Computed values

magnesium telluride (MgTe), film with its surfaces parallel to the (110) planes, ≈12 Å thick, Te → S substitution at the outermost Te sites by r2SCAN meta-GGA -> EA 3.31 eV
FeB-type TiSi (Pnma), (100) surface, 9.8 Å film by r2SCAN meta-GGA (remark: doubtful: it includes the strain energy of another functional's geometry) -> specific surface energy 2.44 J m-2
FeNi3B2 (Fmm2), (110) surface, 5.4 Å film by DFT (PBE) -> DOS near E_F (about ±0.2 eV) 0.866 states/eV per atom, spin polarization P close to the Fermi level -48.88 %, largest single-site spin moment (m_max) 2.597 μ_B
CsCl-type ruthenium monosilicide (110) surface (Pm-3m, no. 221), thickness t = 4.2 Å by DFT-LDA -> calculated E_gap 0.00 eV; vs observed: bulk RuSi (P213): band gap = 0.31 eV (activated resistivity)
cubic cadmium(II) sulfide (F-43m, no. 216) by Stillinger-Weber (force field) -> average volume per atom 24.8 Å³/atom; vs observed: volume = 24.81 Å³/atom (diffraction)
NiCo3Si8 (Pm-3m, no. 221), neutral Co-site vacancy, 24 atoms/cell by DFT (PBEsol) -> DOS near E_F (about ±0.4 eV) 0.271 states/eV per atom
L12 LiAu3 (111) surface, thickness t = 9.2 Å by DFT-LDA (remark: doubtful: it includes the strain energy of another functional's geometry) -> specific surface energy 1.17 J m-2
ordered InP0.4As0.6 (Cm, no. 8) by DFT (PBE) -> a-axis lattice constant 7.464 Å, cell parameter along the b axis 21.57 Å, lattice parameter c 4.302 Å
ordered GaSe0.5S0.5 (P-3m1, no. 164), two-dimensional crystal, 4 monolayers by PBEsol+D3(BJ) -> cleavage energy 0.50 J m-2
copper monoselenide (CuSe) (Pmmn, no. 59), two-dimensional crystal, 2 monolayers by PBE+D3(BJ) -> E_vac − E_F 4.88 eV
InGaO3 (R-3), (0001) surface, 14.3 Å film by MACE-MPA-0 (machine-learned potential) -> specific surface energy 1.20 J m-2
AlIn2As3 (I-4m2, no. 119), neutral As-on-In antisite, 30-atom supercell, elemental reference states by DFT-LDA (remark: doubtful: it includes the strain energy of another functional's geometry) -> E_form 1.69 eV
AlGaInSb3 (P3m1, no. 156), neutral Sb-site vacancy (next to 3 Ga and 1 In), 24-atom supercell, elemental reference states by r2SCAN meta-GGA (remark: doubtful) -> E_form 2.79 eV
Ca2NI (R-3m, no. 166), neutral Ca-site vacancy, 28 atoms/cell by HSE06@PBE -> calculated largest energy gap near the Fermi level 2.452 eV, calculated occupied-unoccupied gap 0.519 eV, total spin moment m_s of the cell 1.991 μ_B, largest single-site spin moment (m_max) 0.181 μ_B
PtCoGeSi (010) surface (Pmc21, no. 26), thickness t = 18.1 Å by r2SCAN meta-GGA -> calculated E_gap 0.00 eV
BiSbTe3 (P21/m), sheet, 1 layer by DFT (PBEsol) -> calculated minimum vertical band gap 1.023 eV
ordered Hg0.5Zn0.5S (R3m, no. 160), Sb-for-Zn substitution, substituted fraction x = 1/7 by DFT (PBEsol) -> substitutional energy 2.52 eV
stishovite (SiO2) (P42/mnm), (100) surface, 10.5 Å film by HSE06@PBE -> calculated E_gap 6.55 eV; vs observed: bulk SiO2 (P42/mnm): optical gap = 8.75 eV (single crystal, 290 K, optical absorption threshold)
hafnium(IV) telluride (HfTe2) (P-3m1, no. 164), two-dimensional crystal, 5 monolayers by PBE+D3(BJ) -> E_vac − E_F 4.74 eV
ordered Sn0.125Si0.875 (P3m1, no. 156), neutral Si-site vacancy (site 3 of 7), 32-atom supercell, Si-rich conditions by DFT-LDA (remark: doubtful: it includes the strain energy of another functional's geometry) -> E_form 3.40 eV
alpha-silver gallate (11-20) surface (R-3m, no. 166), thickness t = 7.5 Å by r2SCAN meta-GGA -> ionization potential 5.34 eV
InScYN3 (110) surface (I4mm, no. 107), thickness t = 7.1 Å by DFT (PBE) -> mean nearest-neighbour distance 2.254 Å, slab thickness between the outermost nuclei 4.821 Å, closest atom–atom distance 2.161 Å
ZnMg2O3 (P-3m1, no. 164) by DFT (PBEsol) -> calculated minimum vertical band gap 3.172 eV
ordered Al2P0.5Sb0.5Bi (P3m1, no. 156) by DFT (PBE) -> formation energy -0.07 eV per atom
WMoC (I-4m2), (100) surface, 8.6 Å film by DFT (PBE) -> specific surface energy 2.23 J m-2
ZnCd2S2Se (100) surface (I-4m2, no. 119), thickness t = 4.1 Å by DFT-LDA -> EA 3.98 eV
Mg2Pb3SnS6 (P3m1), neutral Mg vacancy (site 1 of 2), 36-atom cell, from the pure elements by PET-OMAD-S (machine-learned potential) -> E_form 3.03 eV
rhombohedral Sb2Se3 (R-3m), sheet, 2 layers by DFT-LDA -> ionization potential 5.54 eV; vs observed: Sb2Se3 (orthorhombic, Pbnm setting, Pnma): ionisation energy = 5.13 eV ((100) face, XPS valence band edge and secondary electron cut-off)
Pd3SrO4 (Pm-3n, no. 223), P-for-O substitution, substituted fraction x = 1/16 by r2SCAN meta-GGA -> DOS near E_F (about ±0.4 eV) 0.245 states/eV per atom
RbLuOS (R3m) by MACE-MPA-0 (machine-learned potential) -> frequency of the lowest Γ-point optical mode (negative values denote imaginary frequencies) 61.23 cm⁻¹
vanadium(III) oxide chloride (VOCl) (Pmmn, no. 59), neutral vanadium-site vacancy, 24-atom supercell at +1.5% (001) epitaxial strain by LDA+U -> total spin moment m_s of the cell 11 μ_B, largest single-site spin moment (m_max) 1.716 μ_B
Ga2TeSe (P-3m1), sheet, 3 layers by PBE0@PBE -> calculated E_gap 2.02 eV; vs observed: GaTe0.5Se0.5 (alloy, monoclinic, C2/m): band gap = 1.8 eV (nanostructure, photoluminescence)